Simulation summary

wurtzite aluminium arsenide was studied in PW91, where its C33 equals 142.7 GPa, its C44 equals 31.96 GPa, its ν_VRH equals 0.259, its theoretical Vickers hardness (Hv, empirical model) equals 5.872 GPa, its polycrystalline longitudinal sound velocity equals 5.766 km s⁻¹ and its transverse wave speed cT in a polycrystalline solid equals 3.288 km s⁻¹. In the lab, AlAs (F-43m) shows a longitudinal speed of sound of 5.7 km/s (approximate, derived from GaAs/AlAs superlattice line frequencies with elastic model, along growth axis, Raman folded acoustic phonons). In the lab, AlAs (sphalerite, F-43m) shows a microindentation hardness of 5 GPa (50 g load). In the lab, AlAs (zincblende, F-43m) shows a Poisson's ratio of 0.3.
Within r²SCAN, In2PAs (P3m1) is found to have a C33 of 125.0 GPa, a C44 of 25.63 GPa, a ν_VRH of 0.287, a theoretical Vickers hardness (Hv, empirical model) of 4.678 GPa, a polycrystalline longitudinal sound velocity of 4.492 km s⁻¹ and a transverse wave speed cT in a polycrystalline solid of 2.455 km s⁻¹.
rutile germanium oxide (P4₂/mnm, tetragonal) was studied in r²SCAN, where its C33 equals 586.1 GPa, its C44 equals 158.3 GPa, its ν_VRH equals 0.253, its polycrystalline longitudinal sound velocity equals 8.500 km s⁻¹, its transverse wave speed cT in a polycrystalline solid equals 4.886 km s⁻¹ and its elastic-constant Debye temperature TD equals 768.1 K. Experiment gives GeO2 (P42/mnm) a C33 of 599.4 GPa (single crystal, ultrasonics), a C44 of 161.5 GPa (single crystal, ultrasonics), a Poisson's ratio of 0.256 (rutile, 293 K, Hill average of single-crystal elastic constants, ultrasonic pulse), a longitudinal speed of sound of 8.56 km/s (rutile, 293 K, Hill average of single-crystal elastic constants, ultrasonic pulse), a transverse speed of sound of 4.85 km/s (rutile, polycrystal) and a Debye temperature of 870 K (tetragonal).
tetragonal HgClI (P-4m2, tetragonal) was studied in PBE+D3(BJ), where its C33 equals 14.20 GPa and its C44 equals 0.64 GPa.